compound & space group & system & functional & calculated band gap E$_g$ [eV] & lab value \\
\hline
Mg$_4$NiO$_5$ & No. 12 & - & HSE06 & 5.27 & - \\
VIr$_8$Ni$_2$(100) surface & No. 12 & 13.0-Å-thick slab & PBEsol & 0.00 & - \\
Ba2ThAg2Se5 & C2/m & (100) surface, 12.7 Å film & HSE03 & 1.83 & - \\
Ga3B2P3Sb2 & R3m & (11-20) surface, 7.5 Å film & LDA & 0.67 & - \\
CdPb4SeSTe3 & Cm & - & B1WC & 1.02 & - \\
ZrTi2Co2Si3 & Cmcm & - & HSE06 & 0.00 & - \\
La3PAs2 & Immm & (001) surface, 12.9 Å film & PBEsol & 0.00 & - \\
Hf3NbCN2 & I4mm & - & HSE06 & 0.00 & - \\
PdNb2S2Se4 & C2/m & sheet, 1 layer & HSE06 & 0.00 & - \\
Sc$_4$PtAu$_2$Zn(11$\bar{2}$0) surface & No. 166 & 9.4-Å-thick slab & HSE06 & 0.00 & - \\
hcp Cu & No. 194 & - & PBEsol+D3 & 0.00 & Cu (Fm-3m): band gap = 0 eV (a metal, no gap) \\
LiTaCoGa(110) surface & No. 216 & 10.3-Å-thick slab & WC & 0.00 & - \\
ScPtPdIn & No. 216 & - & HSE06 & 0.00 & - \\
LiInF3 & P-1 & - & HSE06 & 4.83 & - \\
SrIrCoB2 & I-4m2 & (100) surface, 7.5 Å film & HSE06 & 0.00 & - \\
Na$_3$Bi & No. 165 & - & HSE06 & 0.19 & Na3Bi (P63/mmc): band gap = 0.3 eV (film, 2 layers, 5 K, scanning tunnelling spectroscopy) \\